Compound; Symmetry; Case; measured; Functional; Remark; Result
BeIn2Te4(1 0 0) slab; No. 82; -; -; DFT-r2SCAN; -; surface energy per unit area 0.38 J m-2
GaAlSiO4; P63; -; -; DFT-r2SCAN; -; ΔHf -2.57 eV per atom
O3PbTi; No. 186; -; O3PbTi (macedonite, tetragonal, P4mm): density 7.82 g/cm³ (natural mineral); DFT-r2SCAN; -; "crystallographic density Dx 6.46 g/cm3; decomposition energy (negative if stable) 188 meV atom⁻¹; cohesive energy 5.56 eV per atom"
NNbTc; No. 129; -; -; isotropic Eliashberg theory in PBEsol; -; isotropic Eliashberg Tc 3.7 K
BaPdS2; No. 63; -; -; r2SCAN's bands fitted to HSE06's (with spin-orbit coupling); -; HSE06+SOC band gap of the bands used 1.19 eV
Ir3OsTa2Zn2; No. 134; -; -; r2SCAN, with independent particles; -; "film extinction coefficient at 365 nm 3.29; film RI at 365 nm 3.74"
Sr4BeSi3B2O14; P1; -; -; DFT-r2SCAN; without LO-TO splitting; highest optical phonon frequency at Γ 1132 cm-1
C12H9BNF5; No. 1; -; -; G₀W₀@r2SCAN, before the exciton; -; calculated G₀W₀ quasiparticle gap (excitonic effects neglected) 4.24 eV
MoTi2Zr2; No. 166; -; -; DFT-r2SCAN; -; ΔHf -0.01 eV per atom
As2CaO6; No. 162; -; -; r2SCAN+rVV10; -; "modulus of rigidity (G) 75 GPa; modulus of elasticity in tension 190 GPa"
ordered KAs0.5P0.5; No. 19; temperature: 600, bands: hse06, carriers: electrons, doping: 19; -; strained cells' stresses (r2SCAN); -; longitudinal modulus M passed to AMSET 35 GPa
AgNb3; No. 123; -; -; r2SCAN+rVV10; -; ΔHf 0.17 eV per atom
6H-BaO3Ti(10-13) slab; -; -; -; DFT-r2SCAN; -; surface energy per unit area 1.22 J m-2
MgHgZnP2; I41/acd; -; -; DFT-r2SCAN; -; "modulus of rigidity (G) 27 GPa; modulus of elasticity in tension 69 GPa"
hexagonal O2SY2; No. 164; -; band gap 4.8 eV; DFT-HSE06; -; calculated band gap 4.12 eV
GeO8TiZr2; No. 82; -; -; r2SCAN+rVV10; -; atomic volume 10.5 Å³/atom
GaAl3As4; P63mc; -; -; r2SCAN+rVV10; -; magnetization M 0.00 μB/atom
NiO2Pd; No. 53; -; -; Meep, on r2SCAN+U with the gap of HSE06; -; "WGP ER (λ = 365 nm) 16.5 dB; optical transmission through the wire-grid polarizer (WGP) at 365 nm 73 %"
N8WZr6; No. 225; -; -; DFT-r2SCAN; -; "crystallographic density Dx 7.57 g/cm3; cohesive energy 7.00 eV per atom; density of states at the Fermi energy 0.391 per eV per atom"
AgCuSb2Se4; P-1; -; -; DFT-r2SCAN; -; bulk modulus K 34 GPa
YCdSnSbO7; Imma; wavelength: 248, thickness: 2000, diameter: 50, bias: 3, gap: HSE06, bands: semilocal; -; HSE06, with r2SCAN's spin-orbit correction; -; calculated energy gap of the photodiode's absorbing layer 3.74 eV
Ba2CrO6Os; No. 225; -; -; DFT-HSE06; -; calculated band gap 2.29 eV
CuO5Pd4; No. 15; temperature: 300; -; Boltzmann equation in r2SCAN+U; -; "r2SCAN+U BTE mode-averaged phonon linewidth normalized by frequency at 300 K 0.43 %; off-diagonal share of the phonon thermal conductivity at 300 K in an r2SCAN+U BTE calculation 0.79 %"
CdTe3; Cc; -; -; r2SCAN+rVV10; -; atomic volume 32.3 Å³/atom
GeRuTi; No. 189; -; -; r2SCAN, from the optical spectrum; -; Drude plasma energy ħω_p 3.60 eV
Pt2Cu3; I4/mmm; -; -; DFT-r2SCAN; -; atomic volume 13.0 Å³/atom
TaNb2N4; I4/mmm; -; -; DFT-PBEsol; -; atomic volume 11.1 Å³/atom
Sr3MoO6; P1; -; -; DFT-r2SCAN; -; atomic volume 14.2 Å³/atom
B2Be3Co3Si(20-21) slab; No. 189; no spin; -; DFT-PBEsol; -; surface energy per unit area 1.78 J m-2
BiInO3; No. 161; -; -; r2SCAN+rVV10; -; "crystallographic density Dx 8.67 g/cm3; decomposition energy (negative if stable) 26 meV atom⁻¹; cohesive energy 4.35 eV per atom"
Po3Se4; R-3m; -; -; r2SCAN+rVV10; -; atomic volume 27.7 Å³/atom
SrLaC4; P2/c; -; -; DFT-r2SCAN; -; "crystallographic density Dx 4.21 g/cm3; cohesive energy 6.22 eV per atom; density of states at the Fermi energy 0.28 per eV per atom"